DFT results

WRuIr<sub>2</sub>O<sub>8</sub> (P2/m) by rSCAN (remark: doubtful: it includes the strain energy of another functional's geometry) -> formation energy -1.32 eV atom⁻¹
InGa2P2As (P3m1), Se substituting for P (next to 3 Ga and 1 In), 1 in 8 by PBE+D3(BJ) -> calculated largest energy gap near the Fermi level 0.370 eV, calculated occupied-unoccupied gap 0.000 eV
RuCoSi2 (P21) by SevenNet-l3i5 (machine-learned potential) -> softest optical mode frequency at q = 0 (negative if unstable) 111.3 1/cm
body-centered cubic niobium, substitutional Mn atom (Mn<sub>Nb</sub>), 12.5% Mn by DFT-LDA -> average DOS within approximately ±0.4 eV of the Fermi level 1.102 states/eV per atom
cubic zinc sulfide by PET-OMat-S (machine-learned potential) -> cell volume per atom 20.2 A^3/atom; vs expt.: volume = 19.84 Å³/atom (diffraction)
CuTlSe2 (I-42d), (110) surface, 8.3 Å film by hybrid DFT (HSE06) -> calculated E<sub>gap</sub> 0.73 eV
Ti<sub>3</sub>CN<sub>2</sub> (I4/mmm) by optB88-vdW -> average DOS within approximately ±0.4 eV of the Fermi level 0.349 states/eV per atom
IrCuAl2 (Cmme), neutral Cu-on-Ir antisite, 32-atom cell by DFT (r2SCAN) -> average outward displacement of the defect's nearest neighbors 0.002 angstrom, maximum displacement of a host atom from its unrelaxed position 0.074 angstrom
NbWHfTiO<sub>8</sub> (Pm) by DFT (r2SCAN) -> average DOS within approximately ±0.4 eV of the Fermi level 0.409 states/eV per atom, mixing enthalpy with respect to Pm NbWTi<sub>2</sub>O<sub>8</sub> and Pm NbWHf<sub>2</sub>O<sub>8</sub> 6.751 meV per atom
CaGa<sub>3</sub>Si (I4mm) by MACE-MPA-0 (machine-learned potential) (remark: doubtful: the cell and its end members may not have kept one structure) -> mixing enthalpy with respect to C2/m CaGa<sub>4</sub> and C2/m CaSi<sub>4</sub> 22.46 meV per atom
monoclinic hafnium oxide(001) surface (P2<sub>1</sub>/c), 10.3 Å film by HSE06@PBE -> calculated E<sub>gap</sub> 5.56 eV; vs expt.: bulk HfO2 (monoclinic, P21/c): band gap = 5.31 eV (powder, 300 K, diffuse reflectance)
TiSi (titanium monosilicide), (100)-oriented film, about 7 Å thick, with Zr for the outermost Ti by DFT (PBEsol) -> work function 3.60 eV